Computed values

When As substituting for P in Sr2Pd4PSb3 (space group P-4m2) (1 in 4) is calculated with DFT-HSE06, the energy of substitution is -0.4 eV. We ran DFT-r2SCAN on a CoNbGe2(100) slab (space group P4/nmm) (7.4 Å slab) and found that its density of states within about 0.2 eV of the Fermi energy is 0.568 states/eV per atom. When Sb_{Si} in CuGaSiO4 (space group I2_12_12_1) (1 out of 4) is calculated with r2SCAN+D3(BJ), the net spin magnetic moment per cell is 1 μB and the largest local magnetic moment (spin contribution) is 0.409 μB. We ran SCAN+rVV10 on a VSn(10-11) slab (space group P6/mmm) (7.6 Å slab) (remark: doubtful: it includes the strain energy of another functional's geometry) and found that its surface energy γ is 2.0 J m-2. When a (001) surface slab of Ca3Mg2In2 (about 10 Å thick, orientation given in the ordered crystal's axes, with strontium in place of the outermost calcium) is calculated with DFT (LDA), the density of states within about 0.2 eV of the Fermi energy is 0.583 states/eV per atom. We ran DFT (LDA) on Rb2TiCl4Br2 (space group I4/mmm) (remark: doubtful) and found that its orientationally averaged effective hole mass (harmonic average) is 1.464 m0. When a FeIr2Pd(11-20) slab (space group R-3m) (8.1 Å slab) is calculated with DFT-HSE06, the theoretical E_gap is 0.0 eV. When NaLiSeO4 (space group I-4) is calculated with DFT-PBEsol (remark: without LO-TO splitting), the highest Γ-point phonon frequency is 838 1/cm. When PbCdSn2Se2S2 (space group C2/m) is calculated with PET-MAD-S 1.6 (machine-learned potential), the elastic-constant Debye temperature T_D is 212.0 K. We ran DFT-r2SCAN on Hf7ZrSi2C4 (space group Cm) and found that its E_f is -0.9 eV per atom. When P_{O} in a sheet of OsTlOCl4 (1 out of 4) is calculated with DFT-PBEsol, the density of states within about 0.4 eV of the Fermi energy is 0.482 states/eV per atom. We ran optB88-vdW on an Y3Pt2PdIn2Sn(010) slab (space group Amm2) (13.3 Å slab) (remark: doubtful) and found that its density of states within about 0.2 eV of the Fermi energy is 0.630 states/eV per atom. We ran MS-PBEl on Mo3W3Al8 (space group Amm2) (remark: doubtful: it includes the strain energy of another functional's geometry) and found that its mixing energy relative to W3Al4 and Mo3Al4 in the I4/mmm structure is -0.930 meV/atom. When MgBeCd2Te4 (space group Cm) is calculated with DFT-PBEsol, the polycrystalline transverse sound velocity is 1.777 km s⁻¹ and the elastic-constant Debye temperature T_D is 189.7 K. We ran PET-MAD-S 1.6 (machine-learned potential) on ZrRhAl5 (space group P4/mmm) and found that its c44 is 69.77 GPa and its Hill-averaged Poisson ratio is 0.230. When a neutral F vacancy in LiTl2FeF6 (space group Fm-3m) (40-atom cell) is calculated with DFT-r2SCAN (remark: doubtful: the run may have ended in a false, metastable or unconverged electronic or spin state), the largest local magnetic moment (spin contribution) is 4.086 μB. We ran DFT-HSE06 on H substituting for O (5-fold site) in Ba4Ta2O9 (space group P63/m) (1 in 18) and found that its theoretical maximum gap around the Fermi energy is 3.539 eV, its theoretical gap between the highest occupied and lowest unoccupied levels is 1.071 eV, its net spin magnetic moment per cell is 1 μB and its largest local magnetic moment (spin contribution) is 0.148 μB. When ZrV2Ga4 (space group I4/mmm) is calculated with DFT-r2SCAN, the theoretical E_gap is 0.0 eV. When Ti5Se4 (space group I4/m) is calculated with r2SCAN+D3(BJ), the density of states within about 0.4 eV of the Fermi energy is 0.715 states/eV per atom. We ran DFT-r2SCAN on TbNiBC (space group P4/nmm) and found that its density of states within about 0.4 eV of the Fermi energy is 0.537 states/eV per atom, its degree of spin polarisation around E_F is -56.84 % and its largest local magnetic moment (spin contribution) is 5.951 μB. When Tl2MnSiSe4 (space group I-42m) is calculated with DFT-HSE06 (remark: not the ground state), the theoretical maximum gap around the Fermi energy is 1.029 eV, the theoretical gap between the highest occupied and lowest unoccupied levels is 1.029 eV and the largest local magnetic moment (spin contribution) is 4.544 μB. When Ag2In4BiSbTe4 (space group C222) is calculated with DFT-r2SCAN, the E_f is -0.3 eV per atom. When beta-B3Si is calculated with B3PW91, the theoretical maximum gap around the Fermi energy is 2.480 eV and the theoretical gap between the highest occupied and lowest unoccupied levels is 2.480 eV. In experiments on it, the band gap is 2.0 eV (diffuse reflectance). When P substituting for S in MoSCl3 (space group P-1) (1 in 8) is calculated with N12, the net spin magnetic moment per cell is 7.001 μB and the largest local magnetic moment (spin contribution) is 0.792 μB.